{"formula": "RuIr2Ni3Si3", "sg": "Amm2", "xc": "GGA-PBEsol", "formation energy [eV atom⁻¹]": -0.6}
{"formula": "LuCoB4", "sg": "Pbam", "xc": "GGA-PBE", "volume per atom [A^3/atom]": 9}
{"formula": "Rb6Mn2O5", "sg": "C2/m", "xc": "PBE+U", "lattice parameter along the a axis [Å]": 7.123, "b-axis length [Å]": 12.48, "unit-cell edge length c [Å]": 7.146, "interaxial angle β in the conventional cell [degrees]": 91.60}
{"formula": "CoRhNiAl3", "sg": "P4mm", "case": "on the lattice of IrRhNiAl3", "xc": "DFT-LDA", "mean density of states in a window of roughly ±0.2 eV centred on E_F [states/eV per atom]": 0.533, "DOS spin polarization near E_F [%]": 5.22, "maximum local spin moment [μB]": 0.349}
{"formula": "Y2C2N4O", "sg": "C2/c", "case": "-0.5% biaxial strain in the (001) plane", "xc": "GGA-PBE", "lattice parameter along the a axis [Å]": 12.80, "b-axis length [Å]": 5.886, "unit-cell edge length c [Å]": 5.889, "density ρ [g/cm³]": 4.223, "mean nearest-neighbour (NN) spacing [Å]": 1.587, "d_min(C–first shell) [Å]": 1.231}
{"formula": "Fe3Pt2Ni3", "sg": "P4mm", "xc": "rev-vdW-DF2", "net spin moment [Bohr magnetons per atom]": 1.4}
{"formula": "Sr2ZrSnO6", "sg": "Amm2", "xc": "MACE-MPA-0 (machine-learned potential)", "volume per atom [A^3/atom]": 14}
{"formula": "CuAl2-type Zr2Ni", "case": "+1% biaxial strain in the (001) plane", "xc": "EAM (force field)", "volume per atom [A^3/atom]": 18, "experiment": "unstrained Zr2Ni (I4/mcm): volume = 18.47 Å³/atom (diffraction)"}
{"formula": "IrAuZn2Ge2", "sg": "R3m", "xc": "PET-OMat-S (machine-learned potential)", "volume per atom [A^3/atom]": 18}
{"formula": "W3S5Te", "case": "sheet, +1.5% biaxial strain in its plane", "xc": "DFT-LDA", "remark": "doubtful", "E_vac − E_CBM [eV]": 3.5}
{"formula": "CaSrZr2O6", "sg": "Pmm2", "xc": "GGA-PBE", "bulk modulus K [GPa]": 117}
{"formula": "ordered Sn0.3125Ge0.0625Si0.625", "sg": "P2", "case": "+1% biaxial strain in the (100) plane", "xc": "DFT-LDA", "volume per atom [A^3/atom]": 24}
{"formula": "LiAuSn2", "sg": "P-3m1", "xc": "optB86b-vdW", "mean density of states in a window of roughly ±0.2 eV centred on E_F [states/eV per atom]": 0.357, "average electron speed at the Fermi level [10⁵ m/s]": 9.527}
{"formula": "wurtzite GaP", "xc": "r²SCAN+D3(BJ)-ATM", "min. optical phonon freq. at Γ (imag. as negative) [1/cm]": 81.02, "average high-frequency dielectric constant": 9.147, "direction-averaged n(0)": 3.024, "experiment": "GaP (F-43m): electronic permittivity = 9.11; GaP (zincblende, F-43m): refractive index = 3.452 (300 K)"}
{"formula": "MoOS", "sg": "F-43m", "xc": "SCAN", "theoretical VBM–CBM gap [eV]": 0.9}
{"formula": "YPtSb", "sg": "F-43m", "case": "-2% biaxial strain in the (001) plane", "xc": "GGA-PBEsol", "conduction-band effective mass [m_0]": 0.07}
{"formula": "Ga3PAs2", "sg": "P3m1", "xc": "revPBE", "formation energy [eV atom⁻¹]": -0.4}
{"formula": "Hf3NbO8", "sg": "P2/m", "xc": "LAK", "remark": "doubtful: it includes the strain energy of another functional's geometry", "formation energy [eV atom⁻¹]": -3.6}
{"formula": "La2ScInO6", "sg": "Fm-3m", "xc": "r²SCAN", "density ρ [g/cm³]": 6.440, "mean nearest-neighbour (NN) spacing [Å]": 2.202, "lattice parameter along the a axis [Å]": 8.195, "In-site bond length averaged over the 6 nearest neighbours [Å]": 2.076}
{"formula": "Ag2CuIn", "sg": "P3m1", "case": "-1.5% biaxial strain in the (0001) plane", "xc": "GGA-PBEsol", "remark": "doubtful: the k-mesh, or the interpolation on it, may be too coarse", "mean density of states in a window of roughly ±0.2 eV centred on E_F [states/eV per atom]": 0.300}
{"formula": "ordered Ge0.625Si0.375", "sg": "Cm", "case": "+4.5% uniaxial strain along [100]", "xc": "vdW-DF-cx", "theoretical VBM–CBM gap [eV]": 0.1}
{"formula": "PtS", "sg": "P4_2/mmc", "case": "+3% biaxial strain in the (100) plane, other dimensions held", "xc": "rev-vdW-DF2", "min. optical phonon freq. at Γ (imag. as negative) [1/cm]": 98.92}
{"formula": "zinc-blende ZnSe", "xc": "PBE0", "theoretical VBM–CBM gap [eV]": 3.2, "experiment": "band gap = 2.7 eV (zincblende, 298 K)"}
{"formula": "IrO2", "sg": "P4_2/mnm", "xc": "r²SCAN+D3(BJ)-ATM", "single-crystal elastic constant C33 [GPa]": 676.1, "single-crystal elastic constant C44 [GPa]": 116.7}
{"formula": "ordered W0.5Mo0.5Se2", "sg": "P-6m2", "case": "+1% biaxial strain in the (0001) plane", "xc": "HSE06@PBE", "theoretical E_g (direct) [eV]": 1.821, "experiment": "unstrained W0.5Mo0.5Se2 (alloy, P63/mmc): smallest direct gap = 1.6 eV (80 K, reflectance)"}
{"formula": "rutile TiO2", "case": "+3.6% biaxial strain in the (001) plane", "xc": "GFN1-xTB (tight binding)", "volume per atom [A^3/atom]": 10, "experiment": "unstrained TiO2 (P42/mnm): volume = 10.39 Å³/atom (300 K, diffraction)"}
{"formula": "MoS3", "case": "2D form, +1.5% uniaxial strain along a shortest lattice vector", "xc": "GGA-PBE", "remark": "doubtful: the cell may not be fully relaxed", "b-axis length [Å]": 6.799, "thickness between the outermost atoms [Å]": 6.954, "resulting in-plane strain in the transverse direction [%]": 1.878}
{"formula": "LaMnGa2", "sg": "P4/mmm", "case": "+1.2% biaxial strain in the (001) plane", "xc": "GGA-PBEsol", "lattice parameter along the a axis [Å]": 3.321, "unit-cell edge length c [Å]": 6.955, "density ρ [g/cm³]": 7.215, "mean nearest-neighbour (NN) spacing [Å]": 2.786, "d_min(Mn–first shell) [Å]": 2.691, "maximum distance from Mn to its first-shell neighbors [Å]": 2.691}
{"formula": "zinc-blende BP", "case": "+3% biaxial strain in the (001) plane", "xc": "GGA-PBEsol", "density ρ [g/cm³]": 2.871, "mean nearest-neighbour (NN) spacing [Å]": 1.988, "d_min(B–first shell) [Å]": 1.988, "maximum distance from B to its first-shell neighbors [Å]": 1.988, "strain component in the direction normal to (001) [%]": -1.406, "experiment": "unstrained BP (sphalerite, F-43m): density = 2.97 g/cm³ (theoretical (X-ray) density)"}
{"formula": "PtAg", "sg": "P-6m2", "case": "+2.25% uniaxial strain along [0001], other dimensions held", "xc": "EAM (force field)", "elastic strain energy [meV/atom]": 6.190, "uniaxial stress (tension positive) [GPa]": 5.428}
{"formula": "HfV3Si4", "sg": "Pmm2", "case": "+2% biaxial strain in the (100) plane, other dimensions held", "xc": "GGA-PBE", "mean density of states in a window of roughly ±0.2 eV centred on E_F [states/eV per atom]": 0.675, "elastic strain energy [meV/atom]": 11.02, "half-trace of the in-plane stress tensor (compression negative) [GPa]": 5.661}
{"formula": "BeSnO2", "sg": "I-42d", "xc": "vdW-DF-cx", "theoretical E_g (direct) [eV]": 0.831}